## Sr6Li2SbAsO12 (R-3, rhombohedral), +1.6% biaxial strain in the (11-20) plane, other dimensions held
r²SCAN results
electron effective mass m*: 0.44 m₀

## ordered Sn0.3125Ge0.4375Si0.25 (P3m1, trigonal)
GGA-PBEsol results
lattice parameter a: 4.143 Å
c-axis lattice parameter: 27.43 Å
calculated density: 4.947 g/cm^3
mean nearest-neighbor separation: 2.496 Å

## InSc2N3 (P-3m1, trigonal)
GGA-PBEsol results
V/N: 11.6 A^3/atom

## ordered Hf0.5Ti0.5Te2 (P-4m2, tetragonal)
MACE-MPA-0 (machine-learned potential) results
softest optical mode frequency at q = 0 (negative if unstable): -44.22 cm-1

## SnSiGe2O8 (P2/m, monoclinic)
GGA-PBE results
softest optical mode frequency at q = 0 (negative if unstable): 140.6 cm-1

## Ti2HfBa3O9 (Cmmm, orthorhombic), +2% uniaxial strain along [100]
GGA-PBE results
longest Hf bond length in the first coordination shell: 2.122 Å
average transverse strain: -0.429 %

## TaMo2N3 (P-6m2)
PET-OMat-S (machine-learned potential) results
C44: 134.5 GPa

## Al5CoNbTi (P4/mmm, tetragonal)
SevenNet-l3i5 (machine-learned potential) results
E_form: -0.34 eV/atom

## ZnCoO3 (R-3, rhombohedral), +1% uniaxial strain along [0001]
r²SCAN results
net magnetization: 0.20 μB per atom

## Zr4CAs4 (I4/mmm, tetragonal), -1.2% biaxial strain in the (001) plane
GGA-PBEsol results
lattice parameter a: 4.583 Å
c-axis lattice parameter: 21.95 Å
calculated density: 4.872 g/cm^3
mean nearest-neighbor separation: 2.500 Å
shortest As–X distance (X in the first shell): 2.604 Å
longest As bond length in the first coordination shell: 2.821 Å

## FeB (Pnma, orthorhombic), -2% biaxial strain in the (010) plane
GGA-PBEsol results
lattice parameter a: 5.213 Å
b-axis length: 3.019 Å
c-axis lattice parameter: 3.879 Å
calculated density: 7.251 g/cm^3
mean nearest-neighbor separation: 1.948 Å
shortest Fe–X distance (X in the first shell): 2.074 Å
lab value: FeB (Pnma): a = 5.51, b = 2.95, c = 4.06 Å (powder, room-temperature XRD, on the paper's own axes); unstrained FeB (Pnma): density 6.75 g/cm³

## TiRbOSe (Pmm2, orthorhombic)
GGA-PBEsol results
net magnetization: 0.25 μB per atom

## ordered InSe0.75S0.25 (Pm-3m, cubic), +3% uniaxial strain along [111], other dimensions held
r²SCAN results
electronic DOS in a window of about ±0.2 eV centered on the Fermi energy: 0.488 states/eV per atom
uniaxial stress (tension positive): 2.259 GPa

## ordered HfGe0.5Si1.5 (C2, monoclinic)
r²SCAN results
E_form: -0.46 eV/atom

## Ni3CdO4 (Pm-3m, cubic), +0.5% uniaxial strain along [111]
GGA-PBEsol results
lattice parameter a: 4.297 Å
calculated density: 7.378 g/cm^3
mean nearest-neighbor separation: 2.148 Å
shortest Ni–X distance (X in the first shell): 2.148 Å
longest Ni bond length in the first coordination shell: 2.148 Å
average transverse strain: -0.205 %

## CuPt-ordered In0.5Ga0.5P (R3m, rhombohedral)
GGA-PBEsol results
remark: without LO-TO splitting
highest Γ-point phonon frequency: 351 cm-1
lab value: In0.5Ga0.5P (alloy, F-43m): highest zone-centre phonon 372 cm⁻¹ (infrared transmission)